Within PBEsol, CaHg3 (P63/mmc) is found to have a ρ(300 K) of 19.9 μΩ-cm.
Within r²SCAN+rVV10, from the optical spectrum, Zr4CoP (P4/mcc) is found to have a free-carrier plasma energy of 2.76 eV.
Within Boltzmann equation in r²SCAN+rVV10, Cs2I13P3Zn10 (Cm) (temperature: 300) is found to have a κ_l,avg (300 K, phonon BTE, r2SCAN) of 0.37 W/m·K, a 300 K lattice thermal conductivity (LTC) in the lowest-κ direction from r2SCAN Boltzmann transport calculations of 0.34 W/m·K, an anisotropy factor κ_lat(max)/κ_lat(min) at T = 300 K from the BTE with the r2SCAN meta-GGA of 1.15, a mean relative phonon linewidth at 300 K (dispersion-corrected r2SCAN) of 3.7 % and a coherence fraction κ_C/(κ_P + κ_C) at 300 K in vdW-corrected r2SCAN of 37 %.
BF6K2Li (Fm-3m) was studied in r2SCAN (remark: without LO-TO splitting), where its highest-frequency Γ mode without LO–TO splitting equals 594 cm^-1.
Within r²SCAN+rVV10, from the Fermi surface, Cu2Ge2Y (I4/mmm) is found to have a mean free-carrier plasma frequency ω_pl of 4.75 eV.
Within r2SCAN, MgO4Sc2 (Fd-3m) is found to have a ΔE_f of -3.56 eV atom⁻¹.
Within r2SCAN, SnGeSe2 (Pmc21) is found to have a high-frequency dielectric constant of 14.24.
AlO5Ti2 (Cmcm) was studied in r2SCAN, where its density ρ equals 3.88 g/cm^3, its energy above the convex hull of competing phases equals 27 meV/atom, its crystal binding energy relative to isolated atoms equals 6.65 eV atom⁻¹ and its electronic DOS g(E_F) equals 0.26 per eV per atom.
ThSe2 (Fm-3m) was studied in r2SCAN, where its volume equals 28.4 Å3/atom. Experiment gives ThSe2 (Pnma) a volume of 25.41 Å³/atom (diffraction).
Within r²SCAN+rVV10, stibioclaudetite (AsO3Sb) is found to have a ΔE_f of -1.35 eV atom⁻¹.
Within an independent-particle absorption spectrum (r²SCAN+rVV10, shifted to HSE06's gap), PSr (P-62m) is found to have a Δn at 589 nm of 0.932, an index of refraction n for 589 nm light of 3.10 and a computed blueshift of the optical absorption onset from the electronic band gap of 0.75 eV.
InO6SbSn (P312) was studied in r2SCAN, where its maximum eigenvalue of the hole effective-mass tensor equals 16.16 m0, its splitting between the top two valence bands at the VBM equals 0.49 eV, its smallest direct gap between the first and second conduction bands near the band edge equals 4.90 eV and its smallest separation ΔE_min to the next band for near-edge hole states equals 0.07 eV.